Simulation summary

We ran HSE06 on zinc telluride [No. 181] and found that its calculated least direct gap is 1.33 eV. Measurements on ZnTe (F-43m) find a band gap of 2.26 eV.

We ran r²SCAN+U on Ga4VO8 [No. 12] and found that its calculated least direct gap is 1.54 eV.

We ran r2SCAN on K2CuCrF6 [No. 225] and found that its calculated least direct gap is 1.25 eV.

We ran HSE06 on K2SrGe4 [R3m] and found that its calculated least direct gap is 1.56 eV and its density is 3.52 g/cm³.

When Zn3Ga2Te6 [No. 5] is calculated with HSE06, the calculated least direct gap is 1.55 eV. Experimentally, Zn3Ga2Te6 (alloy, F-43m) has a band gap of 1.53 eV (300 K, handbook value).

We ran HSE06 on Li2Ga2O(BO3)2 [No. 15] and found that its calculated least direct gap is 5.95 eV, its density is 3.04 g/cm³ and its energy above competing phases is 11 meV/atom.

We ran HSE06 on LuCu5S4 [P21/m] and found that its calculated least direct gap is 1.94 eV, its density is 5.96 g/cm³ and its energy above competing phases is 41 meV/atom. Measurements on LuCu5S4 (hexagonal Cu5RTe4 type) find a density of 5.77 g/cm³ (direct density measurement).

We ran r²SCANh on BaPb2TeO6 [C2/m] and found that its calculated least direct gap is 3.96 eV and its density is 7.67 g/cm³.

When thallium calcium bromide [No. 63] is calculated with HSEsol, the calculated least direct gap is 4.59 eV, the calculated band gap with spin-orbit coupling is 4.19 eV, the density is 5.07 g/cm³ and the energy above competing phases is -11 meV/atom.

When PbFCl-type yttrium oxide chloride is calculated with HSE06, the calculated least direct gap is 6.45 eV.

When K2TaO3(OH) [No. 8] is calculated with HSE06, the calculated least direct gap is 4.55 eV.

We ran PBE on caesium chromium tribromide [No. 15] and found that its calculated least direct gap is 0.61 eV.